DFT results

| Compound | Space group | Case | Method | Remark | Result | experiment |
|---|---|---|---|---|---|---|
| In₂Sc₃Mg | P4/mmm, no. 123 | (110) slab, 5.0 Å thick film | r2SCAN+rVV10 | - | workfunction 4.12 eV | - |
| Hg₃CdSeTe₃ | R3m, no. 160 | Br(Se), 1/4 substitution | r²SCAN | - | substitutional energy -0.08 eV | - |
| Ni₃Pt₂Fe₃ | P4mm, no. 99 | Vac(Pt)× (next to 8 Fe and 4 Ni), supercell of 32 atoms | r²SCAN | - | mean density of states in a window of roughly ±0.4 eV centred on EF 0.742 states/eV per atom; spin polarization around the Fermi energy -60.26 %; total spin moment ms of the cell 48.03 Bohr magnetons; largest local spin magnetic moment μ_spin 3.261 Bohr magnetons | - |
| Zn₂Mg₂Sr | I4/mmm, no. 139 | (100) slab, 6.6 Å thick film | optB88-vdW | doubtful: it includes the strain energy of another functional's geometry | surface formation energy 0.80 J/m^2 | - |
| corundum-type V₂O₃ | R-3c, no. 167 | - | r²SCAN | - | ρ 4.949 g/cm^3; ⟨dNN⟩ 1.973 Å; lattice parameter a 4.982 Å; length of lattice vector c 14.04 Å; mean V–neighbor distance (6 nearest neighbors) 2.021 Å | density = 4.87 g/cm³ (corundum, given as specific gravity), a = 4.954, c = 13.989 Å (295 K, powder XRD) |
| ZnTi₃N | Cmcm, no. 63 | - | r2SCAN+D3(BJ) | - | mean density of states in a window of roughly ±0.4 eV centred on EF 0.643 states/eV per atom | - |
| Ag5Al | Cmmm | - | DFT-LDA | - | E_f -0.08 eV atom⁻¹ | - |
| Ga₉Ir₂Y₃ | C2/m, no. 12 | Vac(Ir)×, supercell of 28 atoms | HSE | - | mean density of states in a window of roughly ±0.4 eV centred on EF 0.211 states/eV per atom | - |
| AuPd₂RhMg₄ | R-3m, no. 166 | - | r2SCAN+SOC | doubtful: it includes the strain energy of another functional's geometry | E_f -0.64 eV atom⁻¹ | - |
| AlGa₄La | Cmcm, no. 63 | (110) slab, 12.9 Å thick film | GGA-PBEsol | - | surface formation energy 0.79 J/m^2 | - |
| NiBaGe | Pnma, no. 62 | (010) slab, 4.2 Å thick film | r²SCAN | - | valence band maximum below the vacuum level 2.55 eV | - |
| NiVGe | Pnma, no. 62 | (001) slab, 14.0 Å thick film | PET-OMat-S (machine-learned potential) | - | surface formation energy 2.10 J/m^2 | - |
| TlYP₂Se₆ | P2₁, no. 4 | Vac(Se)× (site 5 of 6), supercell of 40 atoms | GGA-PBEsol | - | computed largest eigenvalue gap in the neighborhood of the Fermi level 1.306 eV; computed highest occupied to lowest unoccupied eigenvalue gap 1.306 eV | - |
| AgAu₅Sc₆ | Cmmm, no. 65 | (010) slab, 21.5 Å thick film | HSEsol | - | computed E_gap 0.00 eV | - |
| ZnFeTi₄ | P4/mmm, no. 123 | - | OFR2 | doubtful: it includes the strain energy of another functional's geometry | E_f -0.22 eV atom⁻¹ | - |
| LiC₂HO₂ | P-1, no. 2 | (110) slab, 8.9 Å thick film | vdW-DF-C09 | - | valence band maximum below the vacuum level 6.55 eV | - |
| AuPd₅Sr₈ | I-4, no. 82 | Ca(Sr) (next to 1 Au and 2 Pd), 1/16 substitution | GGA-PBEsol | - | substitutional energy -0.07 eV | - |
| SnGe₃Si₃ | R3m, no. 160 | - | r²SCAN | - | elastic constant C33 163.8 GPa; elastic constant C44 46.65 GPa; Voigt-Reuss-Hill Poisson ratio ν_VRH 0.220; Vickers hardness predicted by an empirical model 7.656 GPa | - |
| beta-TaLi₃O₄ | - | Ni(Li) (site 1 of 3), 1/12 substitution | GGA-PBEsol | doubtful | computed largest eigenvalue gap in the neighborhood of the Fermi level 0.672 eV | undoped TaLi3O4 (C2/c): smallest direct gap = 4.85 eV (diffuse reflectance) |
| Ca2LaCu | P4mm | neutral Ca vacancy (13-fold site), 32-atom cell | GGA-PBEsol | - | mean density of states in a window of roughly ±0.4 eV centred on EF 1.155 states/eV per atom | - |
| AgInGeO4 | I-4 | (100) surface, 5.4 Å film | r²SCAN | - | surface formation energy 0.85 J/m^2 | - |
| TaHfSe₂Te₂ | P2/m, no. 10 | Lu(Hf), 1/4 substitution | HSE06+D3(BJ) | doubtful: it includes the strain energy of another functional's geometry | substitutional energy -0.70 eV | - |
| AlGaScN₃ | Cmc2₁, no. 36 | Hᵢ×, supercell of 24 atoms | TPSS | - | computed largest eigenvalue gap in the neighborhood of the Fermi level 2.471 eV; computed highest occupied to lowest unoccupied eigenvalue gap 0.000 eV | - |
| AlInO3 | C2/m | - | r²SCAN | - | ρ 5.335 g/cm^3; ⟨dNN⟩ 1.837 Å; lattice parameter a 12.85 Å; cell parameter along the b axis 3.165 Å; length of lattice vector c 5.924 Å; lattice parameter β (conventional cell) 101.2 ° | - |